[revPBE] Fe3CoPtNi (P4mm), +0.5% biaxial strain in the (001) plane: net moment = 1.84 μB/atom
[r2SCAN] ordered Si₁.₅Ge₃.₅C (Cm): volume = 18.1 Å³/atom
[PBEsol] spinel mercury chromium sulfide, uniaxially strained by -1% along [001]: density = 5.485 g/cm³, mean distance to the nearest neighbour = 2.394 Å, shortest distance from Cr to its first shell of neighbours = 2.378 Å, longest distance from Cr to its first shell of neighbours = 2.384 Å, mean transverse strain = 0.387 %; vs experiment: unstrained HgCr2S4 (spinel, Fd-3m): density = 5.32 g/cm³
[PBEsol] tungsten diselenide (WSe₂), two-dimensional structure: ionization energy = 5.14 eV
[PBEsol] potassium hexafluoroiridate(IV) (K₂IrF₆) (P3̄m1): density of states within about 0.2 eV of the Fermi level = 0.754 states/eV per atom, spin polarisation near the Fermi level = -98.43 %, largest spin moment on one atom = 0.690 μB
[r2SCAN] GaAl₂B₂As₅ (Imm2), ε = -3% along [100], all other strain components zero: lowest optical phonon at the zone centre (negative if imaginary) = 70.56 cm⁻¹
[PBEsol] ordered Ba₀.₅Sr₀.₅TiO₃ (Amm2), uniaxially strained by -4.5% along [001]: lowest optical phonon at the zone centre (negative if imaginary) = -188.6 cm⁻¹, mean electronic relative permittivity = 6.596, long-wavelength refractive index (mean over directions) = 2.568; vs experiment: Ba0.5Sr0.5TiO3 (alloy, Pm-3m): electronic permittivity = 5.37 (298 K, square of refractive index, film deposited at 0% OMR, refractive index squared), refractive index = 2.37 (film, at 600 nm, 298 K)
[PBEsol] MoTi₃Si₄ (Pmmm): bulk modulus = 158 GPa
[PBEsol] Ca4GaSb (R-3m): lattice constant a = 5.166 Å, lattice constant c = 25.48 Å, density = 2.976 g/cm³, mean distance to the nearest neighbour = 3.079 Å
[PBEsol] Y₂GaN₃ (P3m1), at the lattice parameters of In₂GaN₃: calculated smallest direct gap = 1.886 eV
[AM05] ordered W₀.₅Mo₀.₅N (P3̄m1): density of states within about 0.2 eV of the Fermi level = 0.433 states/eV per atom, mean Fermi velocity = 7.425 10⁵ m/s
[PBE] Ba₂Ag₂CSe (P6̄m2): volume = 25.6 Å³/atom
[r2SCAN] ordered In₀.₅Sc₀.₅N (P3m1): mean electron mass = 0.22 m_e
[LAK] cubic magnesium germanide: volume = 21.7 Å³/atom
[PBE] ordered ZnS₀.₂Te₀.₈ (R3m): hole mass (harmonic mean over directions) = 0.192 m_e
[r²SCAN+D3(BJ)] niobium oxytrichloride (NbOCl₃) (P4₂/mnm): hole mass (harmonic mean over directions) = 1.873 m_e
[PBE+U] Ca₂VNbO₆ (P2₁/m): lattice constant a = 5.479 Å, lattice constant b = 7.826 Å, lattice constant c = 5.667 Å, β of the conventional cell = 90.30 °
[GFN1-xTB (tight binding)] vanadium nitride (VN) (P6₃/mmc), +0.5% biaxial strain parallel to (0001) (remark: without LO-TO splitting): top optical phonon = 452 cm-1
[PET-OMat-S (machine-learned potential)] Ba₂Mn₂Sb₃Bi (Immm), +3% biaxial strain parallel to (001): volume = 32.5 Å³/atom
[r2SCAN] MgTi₁₁Si₈ (P4/m) (remark: doubtful: it includes the strain energy of another functional's geometry): energy of formation = -0.73 eV/atom
[PBEsol] ordered Mg₀.₅Zn₀.₅Sn₂O₅ (Amm2), -2% biaxial strain parallel to (001): calculated band gap = 1.40 eV
[r2SCAN] BaMgTe₂O₇ (Ama2), uniaxially strained by +1.5% along [100]: energy relative to the unstrained cell = 1.877 meV/atom, uniaxial stress, positive in tension = 2.978 GPa
[HSE06] Pd2FeNiO4 (C2/m): largest spin moment on one atom = 1.341 μB
[PBEsol] vacancy-ordered double perovskite cesium tellurium chloride (Fm3̄m), at p = 2 GPa: static permittivity = 6.9
[PBEsol] NaCuS (P4/nmm), +1% biaxial strain parallel to (001) (remark: without LO-TO splitting): top optical phonon = 267 cm-1
[PET-MAD-S 1.6 (machine-learned potential)] Au₂CuSn₃ (C2/m) (remark: without LO-TO splitting): top optical phonon = 203 cm-1
[PBEsol] GeS, sheet, on the lattice of GeSe: ionization energy = 5.29 eV
[PBEsol] Si2N2O (Cmc21), +1.5% biaxial strain in the (010) plane: calculated smallest direct gap = 4.564 eV
[SevenNet-l3i5 (machine-learned potential)] BiNbSb₂O₁₀ (Pm) (remark: without LO-TO splitting): top optical phonon = 801 cm-1
[PBE] wurtzite zinc sulfide (P6₃mc): mean electron mass = 0.17 m_e; vs experiment: electron mass = 0.28 m_e (experimental value quoted from Madelung's 1992 compilation)
[rSCAN] LiSbS2 (P-3m1): hole mass (harmonic mean over directions) = 0.680 m_e
[PBE] ordered In₀.₂₅Ga₀.₇₅N (Pm) (remark: doubtful): mean electronic relative permittivity = 7.650, long-wavelength refractive index (mean over directions) = 2.766